Simulation summary

1. Sr2Au2ZnSi5 (space group Amm2), -1% uniaxial strain parallel to [100]: DFT (LDA) volume per atom 18.9 Å^3/atom
2. Mg6HfO8 (space group Fm-3m): AM05 volume per atom 10.7 Å^3/atom
3. Ga2InSbTe6 (space group Cm): r²SCAN+D3(BJ) ΔEf -0.24 eV/atom
4. Ir7Ru (space group P-6m2): PET-OMAD-S (machine-learned potential) volume per atom 13.9 Å^3/atom
5. CsRbCaI4 (space group I4mm): DFT (r2SCAN) ΔEf -1.93 eV/atom
6. TiIr2Ga (space group I4/mmm): DFT (r2SCAN) ΔEf -0.87 eV/atom
7. Pb3SSe2 (space group P-3m1): DFT-PBEsol bulk modulus B0 56 GPa
8. Ba4SbTe2I (space group I4/mmm): vdW-DF-cx (remark: without LO-TO splitting) highest Γ-point phonon frequency 128 cm-1
9. post-perovskite MgGeO3: DFT (r2SCAN) calculated direct gap Eg,dir 3.690 eV [experiment: MgGeO3 (Pbca): optical gap = 5.68 eV (polycrystal, 295 K, diffuse reflectance)]
10. CoCrF6 (space group R-3): DFT-PBEsol (remark: not the ground state) calculated E_gap 0.00 eV
11. ordered PbSi0.25Ge0.75 (space group Pmm2): DFT (LDA) volume per atom 29.1 Å^3/atom
12. HfVAl2 (space group P4/mmm): DFT (r2SCAN) basal-plane ρλ 11.97 10⁻¹⁶ Ω m², ρλ along the c-axis 13.81 10⁻¹⁶ Ω m²